Crystal; Space group; Case; Functional; Computed band gap [eV]; experimental value
Al3GaSe2S2; -; atomically thin sheet; HSE06@PBE; 2.76; -
Ga6AlInP8; Pm; -; PBE; 1.30; -
TlBS3; P21/c; (010) surface, 5.9 Å film; PBEsol; 2.08; -
Ga3PAs2; Imm2; (010) slab, 12.0 Å film; LDA; 0.93; -
Ge2Sb4SeTe7; Cm; -; r²SCAN+rVV10; 0.25; -
MgCdS2; P4/mmm; (110) slab, 15.9 Å film; PBEsol; 0.22; -
ZrTaSnSe4S2; -; atomically thin sheet; PBEsol; 0.00; -
CoMoS2Se2; Cm; sheet, 2 layers; rev-vdW-DF2; 0.00; -
MgLuYAl; F-43m; (110) slab, 5.1 Å film; PBEsol; 0.00; -
WTeCrMoO12; P4; -; HSE06; 1.32; -
Ge2STe; Cm; -; PBE; 0.67; -
CeTiS2; R-3m; (11-20) surface, 7.5 Å film; PBEsol; 0.00; -
MgCdZn2O4; Amm2; -; r2SCAN; 1.17; -
MoWS2Se2; -; atomically thin sheet; HSE06@PBE; 2.18; -
reidite (zirconium silicate); -; (001) slab, 8.0 Å film; HSE06@PBE; 6.08; bulk ZrSiO4 (I41/amd): band gap 7.1 eV (estimate from synchrotron-excited luminescence spectra)
3R-LaCuO2; -; (10-10) slab, 6.7 Å film; HSE06; 1.31; -
Cd3S2Se; Imm2; (010) surface, 12.6 Å film; HSE06@PBE; 2.07; -
In3Al2P4Sb; Cm; (010) slab, 8.2 Å film; SCAN; 1.50; -
HfO2; Pca21; (100) surface, 7.8 Å film; PBE; 4.10; bulk HfO2 (phase not stated): band gap 5.68 eV (approximate value)
Zr3RuW2Si3; -; slab model of the (010) surface, about 12 Å thick ({10-10} on the underlying hexagonal axes); HSE06; 0.00; -
Nb2WMo3; Cmm2; (010) slab, 9.0 Å film; AM05; 0.00; -
HfTiSi2; P21/m; (010) slab, 7.3 Å film; PBE; 0.00; -
NaLiTaNbO6; R3; -; PBE; 3.29; -
HfWC; -; slab model of the (11-20) surface, about 8 Å thick, with V for the outermost Hf; LDA; 0.00; -
Ti3Cr2N5; C2/m; (100) slab, 12.8 Å film; PBEsol; 0.00; -
Ga3AlP2As2; Pm; -; PBE; 0.91; -
In2GaPSb2; Imm2; (010) slab, 6.7 Å film; SCAN; 0.00; -
α-nickel(II) sulfide; P63/mmc; (10-10) slab, 9.0 Å film; r2SCAN; 0.00; bulk NiS (hexagonal NiAs-type, low-temperature phase, P63/mmc): band gap 0.15 eV (single crystal, optical reflectivity)
Mn3Fe2RuAs3; Amm2; -; PBE+rVV10L; 0.00; -
K2Pb2Si2O7; P-3; (10-10) surface, 14.9 Å film; HSE06+D3(BJ); 4.21; -
Sb4Te3S3; -; atomically thin sheet; HSE06@PBE; 1.10; -
PdIn2; -; (010) film, about 7 Å thick ({100} on the underlying tetragonal axes), with Sn for the outermost In; LDA; 0.00; -